First-principles data

La6CoO12 (lanthanum cobalt oxide) (R-3, rhombohedral) was studied in PBEsol, where its incompressibility equals 126 GPa.

CuF (copper fluoride) (I4/mmm, tetragonal) was studied in LDA, where its net spin moment equals 0.00 Bohr magnetons per atom.

Br2CaClSbSr2 (P4/mmm, tetragonal) was studied in r²SCAN+SOC, where its calculated lowest direct bandgap equals 1.664 eV.

Within r²SCAN+D3(BJ), ordered SnSe1.5Te0.5 (P3m1, trigonal) (remark: without LO-TO splitting) is found to have a highest-frequency Γ mode without LO–TO splitting of 246 cm⁻¹.

Within PBEsol, CdZn2Se3 (cadmium zinc selenide) (P3m1, trigonal) (P = 1.5 GPa) is found to have a calculated lowest direct bandgap of 0.789 eV.

Within TM, WMoRu3Ir3 intermetallic (Amm2, orthorhombic) is found to have a volume of 14.1 Å³/atom.

Ag2GeS3SeSr (P1, triclinic) was studied in r2SCAN, where its volume equals 23.4 Å³/atom.

Mn4Ru2Al3Ga3 (I4/mmm) was studied in PBEsol+SOC, where its D(E) averaged from about 0.4 eV below to about 0.4 eV above EF equals 0.766 states/eV per atom, its maximum local spin moment equals 2.596 Bohr magnetons and its largest magnitude of the atomic orbital moment μL equals 0.041 Bohr magnetons.

NiGaAs (P4/nmm) was studied in PBEsol, where its ρλ product along [001] equals 11.21 10⁻¹⁶ Ω m².

Within PBEsol, KBiW2O8 (potassium bismuth tungsten oxide) (I-4, tetragonal) (lattice parameters set to AgBiW2O8 values) is found to have a lowest q = 0 optical phonon frequency ν_opt (minus sign if imaginary) of 47.07 cm⁻¹, an ε∞ (isotropic average) of 4.957, an orientationally averaged refractive index in the long-wavelength limit of 2.227 and a double refraction (ne − no) of -0.061.

AgInTe2 (silver indium telluride) (P-4m2, tetragonal) was studied in PET-OMat-S (machine-learned potential), where its E_form equals -0.29 eV per atom. Experimentally, AgInTe2 (I-42d) has a formation enthalpy of -115.1 kJ/mol (powder, 298 K, solid-state EMF at 420-489 K).

Within r2SCAN, ordered Ga0.75Al0.25Sb (Amm2, orthorhombic) (uniaxial ε_[001] = +2.4%, ε⊥ = 0) (remark: without LO-TO splitting) is found to have a highest-frequency Γ mode without LO–TO splitting of 317 cm⁻¹.

Within N12, MgSn2 intermetallic (C2/c, monoclinic) is found to have a volume of 24.0 Å³/atom.

Within r2SCAN, BBaCaFO3 (P-6, hexagonal) (remark: without LO-TO splitting) is found to have a highest-frequency Γ mode without LO–TO splitting of 1254 cm⁻¹.

SrMoF6 (P312) (+1.6% biaxial strain in the (11-20) plane, other dimensions held) was studied in r2SCAN (remark: doubtful: the cells may differ in a second way, such as a distortion that only some of them made, so their differences needn't come from the stated change), where its lowest q = 0 optical phonon frequency ν_opt (minus sign if imaginary) equals 49.81 cm⁻¹.

Y3Co2Zn intermetallic (P4/mmm, tetragonal) was studied in HISS, where its net spin moment equals 0.17 Bohr magnetons per atom.

Within r²SCAN+D3(BJ), orthorhombic S2Si is found to have a lowest q = 0 optical phonon frequency ν_opt (minus sign if imaginary) of 82.24 cm⁻¹.

Cs2TiF4Cl2 (C2/m) was studied in PBEsol, where its calculated electronic band gap equals 3.42 eV.

SiGe3S4 (Cm) was studied in HSE06+D3(BJ) (remark: doubtful), where its calculated electronic band gap equals 0.60 eV.

Within SOGGA, TiIr2Al intermetallic (Fm-3m, cubic) (remark: without LO-TO splitting) is found to have a highest-frequency Γ mode without LO–TO splitting of 323 cm⁻¹.

HfS2Se4Zr2 (P3m1, trigonal) (P = 3 GPa) was studied in rev-vdW-DF2, where its calculated electronic band gap equals 0.16 eV.

ScAgSe2 (scandium silver selenide) (R3m, rhombohedral) was studied in HSE06, where its a-axis lattice constant equals 3.932 Å, its cell parameter along the c axis equals 21.46 Å, its ρ_calc equals 5.388 g/cm^3 and its average nearest-neighbor distance ⟨dNN⟩ equals 2.639 Å. As measured, ScAgSe2 (orthorhombic, AgErSe2 type, P212121) has a density of 5.33 g/cm³ (X-ray density).

Within r2SCAN, ordered Cd0.25Hg0.25Zn0.5Se (Cm, monoclinic) (remark: without LO-TO splitting) is found to have a highest-frequency Γ mode without LO–TO splitting of 207 cm⁻¹.

Within r²SCAN+D4, ordered Cs2SiAs1.5P0.5 (Cm, monoclinic) is found to have an electron band mass of 0.60 m_e.